First-principles data

Task: estimate the PET-OMat-S (machine-learned potential) result for Ca2PtRhSi2 (#11) (superlattice with a 2 + 2 repeat).
Answer: volume 20.1 Å³ per atom

Task: estimate the DFT-r2SCAN result for Co2NiCuAl2In2 (#6) (superlattice with a 2 + 2 repeat) (remark: doubtful: it includes the strain energy of another functional's geometry).
Answer: energy of formation -0.17 eV per atom

Q: What does DFT-PBEsol give for MgYCuAsP (P3m1) (1 + 1 superlattice) (remark: doubtful: the gap is so narrow that the bands may be inverted)?
A: The mean electron mass is 0.50 electron masses.

Task: estimate the DFT (LDA) result for SrAgAu4 (#187).
Answer: density of states within about 0.4 eV of the Fermi level 0.363 states/eV per atom

Task: estimate the DFT-r2SCAN result for Zr2TiSnS2Se6 (Cm) (2 + 2 superlattice) (remark: doubtful: it includes the strain energy of another functional's geometry).
Answer: energy of formation -1.22 eV per atom

Q: What does LDA (VWN) give for Rh3Ir (#194)?
A: The density of states within about 0.4 eV of the Fermi level is 1.521 states/eV per atom.

Q: What does DFT-HSE06 give for Y2GaSn2 (Immm)?
A: The theoretical band gap is 0.00 eV.

Q: What does SCAN+rVV10 give for PdAu2Se (#63) (remark: doubtful: it includes the strain energy of another functional's geometry)?
A: The energy of formation is 0.01 eV per atom.

Q: What does PET-MAD-S 1.6 (machine-learned potential) give for AgAu6In (#187)?
A: The elastic constant C44 is 20.16 GPa, the highest zone-centre vibration of the computed cell is 132.8 cm⁻¹, the Poisson's ratio (Hill average) is 0.402, the longitudinal speed of sound in a polycrystal is 2.905 km/s, the transverse speed of sound in a polycrystal is 1.176 km/s and the elastic Debye temperature is 150.7 K.

Task: estimate the DFT-r2SCAN result for wurtzite-derived zinc antimony nitride.
Answer: volume 13.0 Å³ per atom

Q: What does DFT-PBEsol give for MgTe (Fm-3m) (remark: doubtful: two programs disagree under PBEsol)?
A: The extinction coefficient at 193 nm is 2.713.

Q: What does rMS-RPBEl give for B19 TiAu martensite?
A: The density of states within about 0.4 eV of the Fermi level is 0.789 states/eV per atom, the spin polarisation near the Fermi level is 24.02 % and the largest spin moment on one atom is 0.817 μB.
In the lab, it shows an ordered moment of 0.15 μB (orthorhombic Pmma, for Ti, neutron diffraction).

Task: estimate the DFT-HSE06 result for ScCoB2 (#38) (remark: doubtful: it relaxed to a cell whose proportions differ from the given one's by over 8%).
Answer: energy of formation -0.16 eV per atom

Task: estimate the DFT-PBEsol result for Ta2Te2Se3S3 (#6) (superlattice with a 1 + 1 repeat).
Answer: density of states within about 0.4 eV of the Fermi level 0.311 states/eV per atom

Task: estimate the DFT-r2SCAN result for Cu3FeSe4 (#215).
Answer: volume 21.1 Å³ per atom

Task: estimate the r²SCAN+D3(BJ) result for TaNbS4 (P-3m1) (1 + 1 superlattice).
Answer: theoretical band gap 0.00 eV